DFT results

rock-salt ScSe (Fm-3m) was studied in MACE-MPA-0 (machine-learned potential), where its Hill shear modulus equals 38.41 GPa, its modulus of elasticity (Hill average) equals 97.94 GPa, its stiffness matrix element C11 equals 187.2 GPa, its stiffness matrix element C12 equals 15.12 GPa, its stiffness matrix element C44 equals 20.85 GPa and its VRH Poisson's ratio equals 0.275.
TlNaTiF₆ (F-43m) (lattice fixed to that of KNaTiF₆) was studied in GGA-PBE, where its mean nearest-neighbor separation equals 2.059 Å and its ⟨d⟩ from the Tl site to its 12 NNs equals 2.978 Å.
Within GGA-PBE, Lu2Ge2O5 (P-3m1) is found to have a CBM effective mass of 0.42 mₑ.
SiO2 (P6222) (+1.5% shear strain between [11-20] and [1-100]) was studied in PET-OMAD-S (machine-learned potential), where its energy relative to the unstrained structure equals 0.505 meV atom⁻¹ and its shear stress component equals 0.782 GPa.
Within MACE-MPA-0 (machine-learned potential), Ca₂YNbO₆ (Cc) is found to have an atomic volume of 15.6 Å³/atom.
OsGe (P2₁3) (lattice fixed to that of OsSi) was studied in GGA-PBEsol (remark: without LO-TO splitting), where its highest Γ-point phonon frequency equals 338 cm-1.
Sc₂GaAlN₄ (P4mm) was studied in GGA-PBEsol, where its calculated VBM–CBM gap equals 0.21 eV.
Within GGA-PBEsol, PbSi₃CGe₃ (R3m) is found to have an atomic volume of 20.0 Å³/atom.
Within PET-OMAD-S (machine-learned potential), L10 NiCu (P4/mmm) (biaxial ε_∥ = +1.5%, (100) plane) (remark: without LO-TO splitting) is found to have a highest Γ-point phonon frequency of 272 cm-1.
Experiment gives unstrained CuAlO2 (delafossite 3R, R-3m) a hole mass of 0.6 m_e (single crystal, in the basal plane, 300 K, ARPES). delafossite CuAlO2 (R-3m) (-1.6% biaxial strain in the (0001) plane) was studied in WC (remark: doubtful), where its direction-averaged hole mass m_h (harmonic mean) equals 1.074 mₑ.
LiTi₂O₄ spinel (biaxial ε_∥ = +3%, (001) plane) was studied in GGA-PBE, where its volumetric mass density equals 3.576 g/cm³, its mean nearest-neighbor separation equals 2.007 Å, its shortest O–neighbor distance in the first coordination shell equals 2.000 Å, its first-shell O bond distance (max.) equals 2.051 Å and its out-of-plane strain normal to (001) equals -2.919 %.
Within GGA-PBE, TiGe₂ (Immm) is found to have a ΔH_f of -0.28 eV atom⁻¹.
In experiments on GeS0.5Se0.5 (alloy, Pnma), the band gap is 1.28 eV (optical absorption). Within rVV10, ordered GeS₀.₅Se₀.₅ (Pm) is found to have a calculated VBM–CBM gap of 1.06 eV.
In experiments on SrZrO3 (orthorhombic perovskite, Pnma), the formation enthalpy is -1768 kJ/mol (powder, 298.15 K, emf third-law analysis combined with binary oxide data). Within MACE-MPA-0 (machine-learned potential), SrZrO₃ (P4mm) is found to have a ΔH_f of -3.36 eV atom⁻¹.
BeZnSeTe (P3m1) was studied in PBEsol+U+SOC, where its direction-averaged hole mass m_h (harmonic mean) equals 0.257 mₑ.
W₃Co₃Ge₂Si (P-62m) was studied in DFT-LDA, where its DOS within ~0.2 eV of E_F equals 1.350 states/eV per atom, its spin polarization near the Fermi level equals -3.85 % and its max. atomic spin moment m_s equals 0.073 μ_B.
Within GFN1-xTB (tight binding), ordered In₀.₅Ga₀.₅N (P3m1) (-1% uniaxial strain parallel to [11-20]) is found to have an atomic volume of 14.9 Å³/atom.
Ti₃NbN₄ (Cmmm) was studied in PET-OMAD-S (machine-learned potential), where its Hill shear modulus equals 148.0 GPa, its modulus of elasticity (Hill average) equals 374.6 GPa, its VRH Poisson's ratio equals 0.266, its v_L (polycrystal) equals 8.563 km/s, its isotropic aggregate V_S equals 4.836 km/s and its θ_D^el equals 753.6 K.
Within PET-OMAD-S (machine-learned potential), ZnSnO3 (R32) is found to have an atomic volume of 11.4 Å³/atom.
WTa₃O₈ (Cmmm) was studied in GGA-PBE, where its atomic volume equals 11.8 Å³/atom.
NaBiS₂ (Cmmm) was studied in GGA-PBE (remark: doubtful), where its direction-averaged hole mass m_h (harmonic mean) equals 1.548 mₑ.
Within DFT-LDA, Mg₄Zn₃O₇ (R-3m) is found to have a CBM effective mass of 0.29 mₑ.
ordered Cd₁.₅Zn₁.₅P₂ (P-43m) was studied in PET-OMat-S (machine-learned potential) (remark: without LO-TO splitting), where its highest Γ-point phonon frequency equals 344 cm-1.
B2 TiPt (3 GPa) was studied in GGA-PBEsol (remark: without LO-TO splitting), where its highest Γ-point phonon frequency equals 161 cm-1.
In the lab, unstrained NaNO2 (Imm2) shows a volume of 13.92 Å³/atom (diffraction). ferroelectric NaNO₂ (-1.6% uniaxial strain parallel to [001]) was studied in BLYP+D3(BJ), where its atomic volume equals 12.7 Å³/atom.
C15 Mg₂La was studied in AM05, where its ΔH_f equals -0.12 eV atom⁻¹.
Within PBE+D3(BJ), HgO (P3₂21) (biaxial ε_∥ = -0.75%, (0001) plane) is found to have a calculated min. direct gap of 1.273 eV.
Within PBEsol+D3(BJ), GeSi₂N₄ (Cc) (+0.8% uniaxial strain parallel to [100]) is found to have a calculated min. direct gap of 3.251 eV.
Within GGA-PBEsol, ordered Sn₀.₅Si₀.₅O₂ (P2₁/c) (4 GPa) is found to have a lowest optical phonon frequency at Γ (imaginary shown as negative) of 137.8 cm-1, a mean electronic dielectric constant ε_∞ of 4.020 and a directionally averaged long-wavelength refractive index of 2.005.
NaLiTaNbO₆ (C2) (-1.5% [001] uniaxial strain, lateral dimensions fixed) was studied in r2SCAN+rVV10, where its calculated VBM–CBM gap equals 4.23 eV.
Within GFN1-xTB (tight binding), ordered AlAs₀.₇₅Sb₀.₂₅ (R3m) (biaxial ε_∥ = +2.4%, (10-10) plane) is found to have an atomic volume of 23.1 Å³/atom.
As measured, Cs2SnBr6 (Fm-3m) has a bulk modulus of 11 GPa (powder, synchrotron X-ray diffraction to 20 GPa). Within PET-OMat-S (machine-learned potential), cubic Cs₂SnBr₆ is found to have a bulk modulus K of 8 GPa.